DFT results

1. MoIrSi in Pnma, No. 62: PET-OMat-S (machine-learned potential) bulk modulus 259 GPa
2. Na4ZnBi2 in R-3m, No. 166: r2SCAN electron effective mass 0.13 m_e
3. 2H-vanadium(IV) sulfide in P63/mmc, No. 194: PBEsol+SOC density of states within about 0.2 eV of the Fermi level 0.536 states/eV per atom, largest spin moment on one atom 0.723 μB, largest orbital moment on one atom, in size 0.005 μB
4. Ni3In in I4/mmm: PBEsol bulk modulus 178 GPa
5. chalcopyrite copper gallium selenide in I-42d, No. 122, +1.6% biaxial strain in the (110) plane: SevenNet-0 (machine-learned potential) volume 23.0 Å³/atom [experiment: unstrained CuGaSe2 (I-42d): volume 21.76 Å³/atom (293 K, diffraction)]
6. BZO in I4/mcm, No. 140, +4.5% shear strain between [100] and [001]: PBEsol electron effective mass 0.52 m_e
7. elemental antimony in Imma, No. 74: HSE06+D3(BJ) calculated band gap 0.00 eV [experiment: Sb (amorphous): band gap 0.1 eV]
8. SrCd3Ga2 in P6/mmm, No. 191: PET-OMat-S (machine-learned potential) (remark: doubtful: it relaxed to a cell whose proportions differ from the given one's by over 8%) elastic constant C44 9.53 GPa, Poisson's ratio (Hill average) 0.365, longitudinal speed of sound in a polycrystal 2.908 km/s, transverse speed of sound in a polycrystal 1.342 km/s, elastic Debye temperature 153.8 K
9. Co2Cu5 in R-3m, No. 166: PET-OMat-S (machine-learned potential) lowest optical phonon at the zone centre (negative if imaginary) 49.38 cm⁻¹
10. TiPd2Co in P4/mmm: PBEsol volume 13.4 Å³/atom
11. NbMnGaC in P-6m2, No. 187, on the lattice of VMnGaC: TASK magnetic moment 0.56 μB/atom
12. Zr2TaCu3 in P4/mmm, No. 123: HSEsol calculated band gap 0.00 eV
13. SrGaP2O8 in C2/m, No. 12: r2SCAN reflectance at 589 nm 2.743 %, refractive index at 589 nm 1.324, extinction coefficient at 589 nm 0.210, refractive index at 193 nm 1.778, extinction coefficient at 193 nm 0.002
14. Sn4SSe2Te in P4/mmm, on the lattice of Ge4SSe2Te: r2SCAN (remark: doubtful) density of states within about 0.2 eV of the Fermi level 0.106 states/eV per atom
15. Tl4CdHgSi2Se8 in P-42m, on the lattice of Tl4CdHgSi2Te8: HSE06 onset of strong absorption (10 per μm) 2.292 eV, reflectance at 589 nm 26.70 %, refractive index at 589 nm 3.128, refractive index at 193 nm 1.817, extinction coefficient at 193 nm 1.584
16. SrIrO3 in Imma, No. 74: r2SCAN volume 12.4 Å³/atom
17. Rb3SeO4F in I4/mcm, No. 140: SevenNet-0 (machine-learned potential) formation energy -1.72 eV/atom
18. HgScAu in Cmcm, No. 63: WC (remark: doubtful: it includes the strain energy of another functional's geometry) energy relative to the P-62m structure -34.50 meV/atom
19. C4H20B4Cl2N2O6 in P-1, No. 2, +2.4% uniaxial strain along [010], other dimensions held: DD-RSH-CAM calculated smallest direct gap 8.418 eV
20. Sb6GaP4As3 in R3m, on the lattice of In6GaP4As3: PBEsol density of states within about 0.4 eV of the Fermi level 0.508 states/eV per atom
21. Zr2GaB in R-3m, No. 166: PBEsol+SOC volume 17.2 Å³/atom
22. yttrium dodecaboride in Fm-3m, No. 225, on the lattice of UB12: PBEsol density of states within about 0.4 eV of the Fermi level 0.074 states/eV per atom
23. ScCu3O6 in Cmmm, No. 65: PBEsol formation energy -1.25 eV/atom
24. ZnPbO3 in R32, No. 155, R32 order with 71% unlike pairs: r2SCAN energy relative to the R3c order 32.45 meV/atom